Calculated properties

rocksalt CaS (space group Fm3̄m), (111)-plane biaxial strain: +2.4% by AM05 → volume per atom 23.3 Å^3/atom [observed: unstrained CaS (Fm-3m): volume = 23.03 Å³/atom (diffraction)]
Ge2 Sb2 Se5 (space group P3̄m1) by rev-vdW-DF2 → volume per atom 25.1 Å^3/atom
B1 In1 Sb2 (space group P4̄m2) by r²SCAN+D3(BJ) → volume per atom 25.6 Å^3/atom
Al1 Ga2 O6 Sc1 (space group P4/mmm), at 3 GPa by MACE-MPA-0 (machine-learned potential) → volume per atom 11.8 Å^3/atom
C1 Si1 (space group Pmma) by GFN1-xTB (tight binding) → volume per atom 11.6 Å^3/atom [observed: C1 Si1 (R3m): volume = 10.33 Å³/atom (diffraction)]
Si (space group Pm3̄m), at 5 GPa by DFT-LDA → volume per atom 15.1 Å^3/atom [observed: Si (Fd-3m) at ambient pressure: volume = 20.02 Å³/atom (298 K, diffraction)]
Ba1 Hf1 Zn2 (space group P4/mmm), uniaxial strain ε = -2% along [110] by GGA-PBEsol → volume per atom 22.3 Å^3/atom
Cd3ZnS4 (space group Cm), -1.2% uniaxial strain along [100] by Stillinger-Weber (force field) → volume per atom 23.4 Å^3/atom
AlTaO4 (space group I-4m2), -2% biaxial strain in the (001) plane by GGA-PBE → volume per atom 11.6 Å^3/atom [observed: unstrained AlTaO4 (C2/m): volume = 11.73 Å³/atom (diffraction)]
hexagonal Na₃Sb by DFT-LDA → volume per atom 27.2 Å^3/atom [observed: volume = 29.48 Å³/atom (diffraction)]
Ag2 S1 (space group Fm3̄m) by GGA-PBEsol → volume per atom 18.8 Å^3/atom [observed: Ag2 S1 (P21/c): volume = 18.95 Å³/atom (diffraction)]
Ge1 Ni2 Pt2 Si3 (space group Pm), uniaxial strain ε = +1% along [100] by GGA-PBEsol → volume per atom 13.7 Å^3/atom